optB88-vdW gives tetragonal NaCdPO4 [I-4] a volume of 15.6 Å^3/atom. In the lab, NaCdPO4 (Pna21) shows a volume of 12.71 Å³/atom (diffraction). PET-MAD-S 1.6+D3(BJ) (machine-learned potential) predicts that monoclinic MgZnCd2Te4 [Cm] has a volume of 32.4 Å^3/atom. HSE06 predicts that HfCoZn [Cmcm] has a volume of 14.9 Å^3/atom. LDA predicts that monoclinic Ba2HgO2Cl2 [C2/m] has a volume of 22.8 Å^3/atom. rev-vdW-DF2 gives tetragonal TiNbSb [I4/mmm] a volume of 19.7 Å^3/atom. r2SCAN predicts that rhombohedral FrLuSe2 [R-3m] (-0.8% isotropic strain within the (10-10) plane) has a volume of 31.7 Å^3/atom. r2SCAN predicts that rhombohedral In3Ga2AsBi4 [R3m] has a volume of 33.8 Å^3/atom. rVV10 gives monoclinic AlSCl [P2_1/m] a volume of 24.1 Å^3/atom. PBEsol gives tetragonal GdIr2Ga2 [I4/mmm] ([001] axis strained uniaxially by +2%) a volume of 17.6 Å^3/atom. r2SCAN+rVV10 gives tetragonal MoNb6Pd [I4/mmm] a volume of 17.2 Å^3/atom. PBEsol0+SOC predicts that tetragonal ordered In0.8Ga0.2N [I-4] has a volume of 14.2 Å^3/atom. rMS-RPBEl gives tetragonal Zr4CuAg [P4/mmm] a volume of 20.3 Å^3/atom.